r2SCAN meta-GGA run on HfTiNi (Pnma, #62) finished: atomic volume = 16 A^3/atom
HISS run on C10H10Br4 (P21/c), at 4 GPa finished: theoretical E_g^dir = 4.064 eV
rVV10 run on ordered NbS₀.₅Se₀.₅Te (P3m1, #156) finished: theoretical electronic band gap = 0.0 eV
r2SCANh run on ordered Ba₀.₅Ca₀.₅Se₀.₅Te₀.₅ (R3m, #160) finished: theoretical electronic band gap = 2.5 eV
r2SCAN meta-GGA run on MnFe₈Ni₃ (Pmmm, #47) finished: enthalpy of formation = 0.0 eV/atom
r2SCAN+rVV10 run on SrPbCl₆ (R3̄m, #166) (remark: doubtful: it includes the strain energy of another functional's geometry) finished: enthalpy of formation = -1.5 eV/atom
r2SCAN meta-GGA run on Cs₂PtIClBr₂ (Pm, #6) finished: elastic Debye temperature θ_D = 108.3 K
DFT-LDA run on A15 Nb3Pt (Pm-3n) finished: atomic volume = 17 A^3/atom [experiment: volume 17.13 Å³/atom (diffraction)]
r2SCAN meta-GGA run on Ti2Fe7 (Fmmm) (remark: doubtful) finished: near-Fermi-level density of states (DOS, window half-width ≈ 0.2 eV) = 0.602 states/eV per atom, degree of spin polarisation around E_F = -41.64 %, largest local spin magnetic moment μ_spin = 2.673 μB
rev-vdW-DF2 run on Pt₃S₂Se₂Te₂ (P3m1, #156), ε_[112̄0] = +1.5%, uniaxial finished: theoretical electronic band gap = 0.0 eV
optB86b-vdW run on PbTi₂SiO₆ (Fm3̄m, #225), pressure: 8 GPa finished: hole eff. mass (directional harmonic avg.) = 0.388 m_e
HSE06+D3 run on C2F3N (Cmc21), at 3 GPa finished: effective mass of electrons = 1.88 m_e
r2SCAN-L run on ordered Zn₀.₆Hg₀.₄S₀.₈Se₀.₂ (I4̄m2, #119) (remark: doubtful: it includes the strain energy of another functional's geometry) finished: enthalpy of formation = -0.6 eV/atom
r2SCAN meta-GGA run on Au₃Zn (Immm, #71) finished: atomic volume = 17 A^3/atom [experiment: Au3Zn (Cmce): volume 16.26 Å³/atom (diffraction)]
DFT-LDA run on V₄Al (Fmmm, #69), constrained to the Nb₄Al lattice finished: near-Fermi-level density of states (DOS, window half-width ≈ 0.2 eV) = 1.736 states/eV per atom
PET-OMat-S (machine-learned potential) run on Ti₈Cr (I4/mmm, #139) (remark: without LO-TO splitting) finished: top zone-centre optical mode = 240 1/cm